Ba4Sn3O10 (Cmce)
functional: r2SCANh
energy of formation: -2.44 eV per atom

hexagonal Ge2Sb2Te5 (P-3m1)
functional: r2SCAN+D4
energy of formation: -0.08 eV per atom
experimental value: formation enthalpy -96.16 kJ/mol (layered tetradymite-like, 298 K, silver-saturated, extrapolated from 455-505 K, EMF of galvanic cells)

triclinic CuNi<sub>9</sub>O<sub>10</sub> (#2)
functional: r2SCAN+U
energy of formation: -1.17 eV per atom

orthorhombic ClK<sub>3</sub>Te (#62)
functional: r2SCAN+rVV10
energy of formation: -1.60 eV per atom

tetragonal Cu<sub>3</sub>Ti<sub>2</sub> (#139)
functional: DFT (r2SCAN)
energy of formation: -0.10 eV per atom
experimental value: formation enthalpy -46.8 kJ/mol (calorimetry)

monoclinic LaNiO<sub>4</sub> (#14)
functional: DFT (r2SCAN)
energy of formation: -1.94 eV per atom

trigonal Al<sub>3</sub>Mn<sub>4</sub>V<sub>2</sub> (#164)
functional: DFT (r2SCAN)
energy of formation: -0.34 eV per atom

orthorhombic AsSbSe<sub>3</sub> (#62)
functional: r2SCAN+rVV10
energy of formation: -0.19 eV per atom

monoclinic Al<sub>2</sub>S<sub>5</sub>Zn<sub>2</sub> (#4)
functional: r2SCAN+rVV10
energy of formation: -1.14 eV per atom

orthorhombic B<sub>2</sub>Li<sub>2</sub>S<sub>5</sub> (#63)
functional: DFT (r2SCAN)
energy of formation: -0.83 eV per atom

NiPbZr half-Heusler
functional: DFT (r2SCAN)
energy of formation: -0.50 eV per atom

A-site-ordered perovskite Cr<sub>4</sub>Cu<sub>3</sub>O<sub>12</sub>Y
functional: DFT (r2SCAN)
energy of formation: -2.03 eV per atom